Simulation summary

crystal, space group, method, volume per atom [Å3/atom], experiment
CuLiO2, "C2/m, monoclinic", r2SCAN+U+rVV10, 9, -
Mo2CaO4, "Fd-3m, cubic", r2SCAN+U, 14, -
AgCuGa2Se4, I-4, DFT-r2SCAN, 23, -
YMgIn3SnN6, P3, DFT-r2SCAN, 15, -
V4Ta2O9, "Pbcn, orthorhombic", r2SCAN+U, 11, -
BeLiSi, "P63/mmc, hexagonal", DFT-PBEsol, 12, -
Al8Cu3Pd, "Pm-3m, cubic", DFT-r2SCAN, 16, -
Ta2Se, P4/nmm, optB86b-vdW, 19, volume = 18.67 Å³/atom (diffraction)
boron monosulfide, "R3m, rhombohedral", HSE06+D3, 13, -
divanadium hydride, "P42/mnm, tetragonal", r2SCANh, 10, -
VTaO5, "Cc, monoclinic", r2SCAN+U+rVV10, 11, VTaO5 (Pnma): volume = 16.19 Å³/atom (diffraction)
GaInPtCa2As3, "P3m1, trigonal", r2SCAN+rVV10, 23, -
LiSbTeSe, "R3m, rhombohedral", DFT-r2SCAN, 26, -
ZnYSi, "P63/mmc, hexagonal", DFT-r2SCAN, 20, -
PtI2, Pnnm, DFT-r2SCAN, 38, -
Pb2MnTeO6, R3, r2SCAN+U, 13, -
Ni3Sb, I4/mmm, DFT-r2SCAN, 13, Ni3Sb (Pmmn): volume = 13.02 Å³/atom (diffraction)
Cs3Ga2As3O12, "Cm, monoclinic", DFT-r2SCAN, 19, -
Ag2LaO4, "C2/c, monoclinic", DFT-r2SCAN, 14, -
Ac4Si3, "I-43d, cubic", DFT-r2SCAN, 33, -
IrLuSi3, "I4mm, tetragonal", DFT-r2SCAN, 17, -
Zr5C3N2, "I4/mmm, tetragonal", DFT-r2SCAN, 13, -
Be6Ni, "R-3, rhombohedral", DFT-r2SCAN, 8, -
rubidium disilicate, "P21/c, monoclinic", DFT-r2SCAN, 17, -